Calculations on WMo [Cmmm] with RPBE yield a D(E) averaged from about 0.2 eV below to about 0.2 eV above EF of 0.548 states/eV per atom. Calculations on Sn4La3 [Cmcm] (-1.5% axial strain in the [010] direction) with DFT (PBE) yield a unit-cell parameter a of 4.608 Å, a b lattice parameter of 11.81 Å, a unit-cell edge length c of 16.07 Å, a crystallographic density Dx of 6.768 g cm⁻³, an average nearest-neighbor distance of 3.142 Å and a minimum first-shell coordination distance d_min of La of 3.207 Å. When Sn4La3 (Cmcm) is measured, a = 4.514, b = 11.904, c = 15.838 Å (single crystal, single-crystal X-ray diffraction, on the paper's own axes). Calculations on Mg6AuAg [P4/mmm] (P4/mmm order with 33% unlike pairs) with DFT (PBEsol) yield a volume of 19.1 Å^3/atom. With DFT (PBE), we obtain for GaAuMn6C2 [P4/mmm] a unit-cell parameter a of 3.915 Å, a unit-cell edge length c of 7.763 Å, a crystallographic density Dx of 8.655 g cm⁻³, an average nearest-neighbor distance of 2.103 Å, a minimum first-shell coordination distance d_min of C of 1.936 Å and a maximum first-shell C–neighbour separation r_max of 1.963 Å. Calculations on a 2D sheet of TaHfSe2Te2 (uniaxial strain εxx = +1%, x ∥ shortest lattice vector) with DFT (PBE) (remark: doubtful) yield a work function of 4.38 eV. With rev-vdW-DF2, we obtain for MoWS2Te2 [P-6m2] (under biaxial strain of +0.8% in the (10-10) plane) a volume of 21.8 Å^3/atom. With DFT (PBE), we obtain for TiMg2SiO6 [R3] (under biaxial strain of -0.8% in the (10-10) plane) an energy relative to the unstrained structure of 1.448 meV/atom and a mean biaxial stress (tension positive) of -2.672 GPa. With DFT (PBEsol), we obtain for Li3Ag3Sn2 [Pmm2] a D(E) averaged from about 0.2 eV below to about 0.2 eV above EF of 0.252 states/eV per atom, a Voigt–Reuss–Hill shear modulus of 29.56 GPa and an E_VRH of 76.52 GPa. With SevenNet-0 (machine-learned potential), we obtain for Mn3CoCu2Al6 [P4/mmm] (at 20 GPa) a volume of 11.5 Å^3/atom. Calculations on BiBa2ScO6 [P4/mmm] (under biaxial strain of +3% in the (001) plane) with DFT (PBEsol) yield an ε⊥ (normal to the (001) plane) of -1.473 %. Calculations on CdPbSSe [P3m1] (+1% strain along the [11-20] axis, no transverse cell relaxation) with HSE06@PBE yield a theoretical minimum direct band gap of 1.310 eV. With DFT (PBE), we obtain for GaInN2 [P-6m2] a volume of 13.9 Å^3/atom. With vdW-DF-cx, we obtain for Sn2CaSrO6 [P4/mmm] an E_f of -2.26 eV per atom. Calculations on PtTiSi2 [P2_1/m] with DFT (PBE) yield a volume of 15.8 Å^3/atom. With DFT (PBEsol), we obtain for SnPdAg [I4/mmm] (lattice parameters set to AgAuSn values) a theoretical energy gap of 0.00 eV. Calculations on Cs4HfPbCl12 [R-3m] with DFT (PBEsol) yield a volume of 31.1 Å^3/atom. Calculations on a sheet of CrPCl (+3% uniaxial strain in its plane, at right angles to a shortest lattice vector) with HSEsol yield a theoretical energy gap of 1.64 eV. With DFT (PBEsol), we obtain for RuTiPb2O6 [I4/m] (-1.6% axial strain in the [001] direction) a volume of 12.0 Å^3/atom. With PET-OMat-S (machine-learned potential), we obtain for V3Ti3C2N4 [C2/m] a bulk modulus B of 258 GPa. Calculations on Ni2MgO3 [P-3m1] with PBEsol0 yield a theoretical energy gap of 4.67 eV. With DFT (LDA), we obtain for In2BeSiC2 [P-6m2] a D(E) averaged from about 0.2 eV below to about 0.2 eV above EF of 0.220 states/eV per atom. Calculations on Ti2ZrHfGe4Si4 [C222] (+0.75% axial strain in the [010] direction) with DFT (PBEsol) yield a D(E) averaged from about 0.4 eV below to about 0.4 eV above EF of 0.357 states/eV per atom, an energy relative to the unstrained structure of 0.733 meV/atom and a tension-positive uniaxial stress of 2.475 GPa. With WC, we obtain for Ge3Se2S4 [P-1] (remark: doubtful) a harmonic mean of the directional hole effective masses of 0.753 mₑ. Calculations on Pb2HfTiO6 [P4/mmm] (at 20 GPa) with DFT (PBEsol) yield a theoretical minimum direct band gap of 1.547 eV.